r2SCAN+D3(BJ)-ATM predicts that Mg4HgZnO6 (magnesium mercury zinc oxide) (space group C2/m) has a mean electron mass of 0.33 electron masses.
GGA-PBEsol predicts that Sc2SbAsO6 (space group R3m) (ε_biax = +1.6% in the (10-10) plane, all other strains zero) has a computed band gap of 3.63 eV.
PET-MAD-S 1.6+D3(BJ) (machine-learned potential) gives YHBr2 (space group P63/mmc) (+2.4% biaxial strain in the (0001) plane) a volume of 22.9 Å³ per atom.
Experiment gives LaCuS2 (P21/c) a volume of 20.70 Å³/atom (diffraction). GGA-PBEsol gives LaCuS2 (lanthanum copper sulfide) (space group P3m1) a volume of 21.8 Å³ per atom.
GGA-PBEsol predicts that Al7N2P5 (space group R3m) has a volume of 17.4 Å³ per atom.
HSE predicts that InBi (space group P4/nmm) (+1.6% biaxial strain in the (001) plane) (remark: doubtful) has a density of states within about 0.2 eV of the Fermi level of 0.233 states/eV per atom and an energy relative to the unstrained cell of 2.749 meV/atom.
GGA-PBEsol predicts that intermetallic TaPdCu4 (space group F-43m) has a bulk modulus of 206 GPa.
GFN1-xTB (tight binding) predicts that Si7C (space group Pmm2) has a lowest optical phonon at the zone centre (negative if imaginary) of 120.7 cm⁻¹.
HSE gives intermetallic Ti2TaRh (space group P4/mmm) an energy of formation of -0.53 eV per atom.
r²SCAN gives Mn3PtC (manganese platinum carbide) (space group P-4m2) a net moment of 0.00 μB per atom.
DFT-LDA gives Sn2GeSiO8 (space group C2/m) a mean electron mass of 0.26 electron masses.
GGA-PBEsol gives RbAuSe2 (rubidium gold selenide) (space group P4/mbm) an elastic Debye temperature of 144.9 K.